crystal, space group, case, method, remark, result, observed
KScTi2O6, "Pmm2, No. 25", -, LDA, doubtful, hole mass (harmonic mean over directions) 2.148 m_e, -
TaMoCN, R3m, -, PET-MAD-S 1.6 (machine-learned potential), -, energy of formation -0.6 eV/atom, -
Cs2MnCoF6, P4/mmm, -, r2SCAN, -, largest spin moment on one atom 4.630 μB, -
La3Al2GaO9, "P-3m1, No. 164", -, PBE, -, energy of formation -3.1 eV/atom, -
In4SbAs3, P-43m, -, MACE-MPA-0 (machine-learned potential), -, bulk modulus 47 GPa, -
ordered Hf0.75Ti0.25S2, "Pmm2, No. 25", -, HSE06+D3(BJ), -, theoretical band gap 1.7 eV, -
hieratite (potassium silicofluoride), -, +0.8% uniaxial strain along [001], PBE, -, volume 16 Å³/atom, "unstrained K2SiF6 (Fm-3m): volume = 14.95 Å³/atom (298 K, diffraction)"
ZrTi5N6, C2/m, -, GFN1-xTB (tight binding), -, volume 9 Å³/atom, -
PbSiCSn, "P3m1, No. 156", -, rev-vdW-DF2, -, volume 20 Å³/atom, -
W5Nb, "Cmmm, No. 65", -, PW91, -, density of states within about 0.2 eV of the Fermi level 0.435 states/eV per atom, -
Sr2HfTaO6, "C2/m, No. 12", -, r2SCAN, doubtful: it includes the strain energy of another functional's geometry, energy of formation -3.4 eV/atom, -
Pt5InAs, "P4/mmm, No. 123", -, MACE-MPA-0 (machine-learned potential), -, energy of formation -0.3 eV/atom, -
WMoAgAl5, "P4/mmm, No. 123", +1.2% biaxial strain in the (100) plane, optB88-vdW, -, "density of states within about 0.2 eV of the Fermi level 0.201 states/eV per atom; energy relative to the unstrained cell 2.828 meV/atom; mean in-plane stress, positive in tension 2.340 GPa", -
Ga3PAsSb, "P3m1, No. 156", +1.5% biaxial strain in the (0001) plane, PBEsol, -, volume 24 Å³/atom, -
ZnCo3C, Pm-3m, -, PET-OMat-S (machine-learned potential), -, energy of formation 0.0 eV/atom, -
rubidium hexafluorobismuthate, "R-3, No. 148", -, PBEsol, without LO-TO splitting, top optical phonon 535 cm-1, -
Au2Ag, "P6_3/mmc, No. 194", -, PET-OMAD-S (machine-learned potential), -, volume 17 Å³/atom, -
rocksalt lithium chloride, -, -1% biaxial strain in the (001) plane, r2SCAN, -, "energy relative to the unstrained cell 0.768 meV/atom; mean in-plane stress, positive in tension -0.713 GPa", -
ordered Sn0.5Ge0.5Te, "C2/m, No. 12", C2/m order, MACE-MPA-0 (machine-learned potential), -, energy of formation -0.2 eV/atom, -
HfZr2SiO8, Amm2, -, SevenNet-0 (machine-learned potential), -, energy of formation -3.0 eV/atom, -
AgCuCoSn, "F-43m, No. 216", on the lattice of AgCuAuSn, PBEsol, -, net moment 0.3 μB/atom, -
HfNiGe, "F-43m, No. 216", on the lattice of HfNiSn, PBEsol, -, mean distance to the nearest neighbour 2.615 Å; mean distance from the Ge site to its 4 nearest neighbours 2.615 Å, -
Ni4N, Pm-3m, -, r2SCAN, doubtful: it includes the strain energy of another functional's geometry, energy of formation 0.1 eV/atom, -
rutile germanium oxide, "P4_2/mnm, No. 136", -0.8% uniaxial strain along [100], SevenNet-l3i5 (machine-learned potential), -, volume 10 Å³/atom, unstrained GeO2 (P42/mnm): volume = 9.26 Å³/atom (diffraction)